Computed values

the RPA on the volume (on r²SCAN's orbitals) predicts that CuHfSi2 in #129 has a V0 (RPA) of 15.08 Å3/atom.
r²SCAN+DMFT at 600 K predicts that GaN2Ti3 in #194 has a magnetic-ion character at the poorer band edge in DMFT, set to 0 if gapless or if a wide band determines the gap of 0.00 %.
DFT (r2SCAN) predicts that the (201) surface of Cr2Rh5 in C2/c has a surface energy of 2.16 J/m².
DFT (r2SCAN) predicts that K2CaBr4 in Pbam has a net magnetization of 0.00 μ_B/atom.
DFT (r2SCAN) predicts that the (011) surface of Na2MgCl4 in Pbam has a surface energy of 0.29 J/m².
DFT (r2SCAN) predicts that the (110) surface of Sr2AuIn5 in Cmcm has a surface energy of 0.59 J/m².
DFT (r2SCAN) gives titanium oxydifluoride in #123 a net magnetization of 0.00 μ_B/atom.
hybrid DFT (HSE06) gives NdScO3 in Pnma (remark: 4f levels left out) a theoretical smallest direct band-gap energy Eg,dir of 6.15 eV. When NdScO3 (Pnma) is measured, the band gap is 5.52 eV (film, ellipsometry).
DFT (r2SCAN) gives O6SrTeZr in #149 a density of 5.00 g/cm^3, an energy relative to competing phases of 24 meV atom⁻¹ and an E_coh per atom of 5.51 eV/atom.
r²SCAN+DMFT at 600 K with a fixed double counting, paramagnetic predicts that Ta2Cr2C3 in C2/m has a band gap of the paramagnetic state from DMFT of 0.0 eV, a DMFT mass enhancement of 1.27, a Sommerfeld constant per formula unit calculated within DMFT of 10.2 mJ/(mol K²), a max. local √⟨m_z²⟩ (DMFT) of 1.93 μ_B and a largest long-time local moment (z component, paramagnetic DMFT) of 0.29 μ_B.
DFT (r2SCAN) predicts that BiPd in #194 has a ΔHf of -0.30 eV/atom.
r²SCAN+rVV10 predicts that IrOs3Te8 in #148 has a density of 11.18 g/cm^3, an E_coh per atom of 4.64 eV/atom and a density of states at the Fermi energy of 0.204 per eV per atom.
PET-MAD, on structures that it relaxed and DFT didn't gives the (010) surface of beta-MoB in Cmcm (remark: on (010), next to B and Mo) a dissociation barrier of adsorbed H2 (MLIP, on MLIP-relaxed structures) of 0.29 eV, a transition-state energy for H2 dissociation (MLIP energies and geometries) of -0.13 eV and a dissociative adsorption energy of H2 with fragments on neighboring sites, relaxed and evaluated with a machine-learned potential of -0.17 eV.
DFT (r2SCAN) predicts that La2Os(011) in #62 has a surface energy of 0.81 J/m².
the RPA on formation and cohesion (on r²SCAN's orbitals) predicts that L21 Co2GaNb has a cohesive energy in the random-phase approximation of 4.82 eV/atom.
DFT (r2SCAN) predicts that Al2K2O7Sb2 in #164 has a ΔHf of -2.34 eV/atom.
DFT (r2SCAN) predicts that the (111) surface of Os2Ge3 in P-4c2 (remark: may be polar) has a surface energy of 1.99 J/m².
the RPA on a second structure type (on r²SCAN's orbitals) gives AsPdRh in #129 a RPA energy difference (half-Heusler minus reference structure) of 115 meV atom⁻¹.
DFT (r2SCAN) gives C2Ge2TaTi3 in #156 a net magnetization of 0.00 μ_B/atom.
r²SCAN+U predicts that O9V4Zn2 in #15 has a theoretical smallest direct band-gap energy Eg,dir of 1.21 eV.
DFT (r2SCAN) gives BeCaO5Y2 in #14 an average volume per atom of 11.3 Å3/atom.
r²SCAN+rVV10 gives CaCl4Rb2(110) in #139 a surface energy of 0.28 J/m².
DFT (r2SCAN) gives C2Y3(0001) in #164 a workfunction of 3.59 eV.
r²SCAN+U predicts that Fe4O9Ti2 in #9 has a density of 4.92 g/cm^3 and an energy relative to competing phases of 27 meV atom⁻¹.
hybrid DFT (HSE06) gives BaLa2S4 in I-42d an average volume per atom of 25.4 Å3/atom.
HSE06 fit to orders predicts that BaLaO6RuZn in #1 (transition: Néel) has a T_N^MF (HSE06, energy mapping) of 28 K, a paramagnetic Curie temperature θp by energy-mapping analysis with HSE06 of -75 K, a magnon bandwidth from HSE06 energy mapping of 9 meV and a spin-wave velocity (HSE06, total-energy mapping) of 5.5 km/s.
hybrid DFT (HSE06) predicts that F7GdHf in #4 has a theoretical Eg of 9.25 eV.
G₀W₀@HSE06 predicts that F2Sr2Te in #139 has a min. Eg^dir (G0W0, HSE06 start) of 4.64 eV and an excess of the smallest direct quasiparticle bandgap over the fundamental one in one-shot GW from HSE06 of 0.42 eV.
r²SCAN+rVV10 gives Bi2IInSe4(130) in #63 a surface energy of 0.38 J/m².
DFT (r2SCAN) gives the (011) surface of FeAlTiO5 in Cmc21 (remark: may be polar) a surface energy of 1.13 J/m².
DFT (r2SCAN) gives double perovskite AlH6LiNa2 a G of 31 GPa and a Young's modulus E of 73 GPa.
hybrid DFT (HSE06) gives AlCr3Mn2S8 in #166 a theoretical smallest direct band-gap energy Eg,dir of 2.49 eV.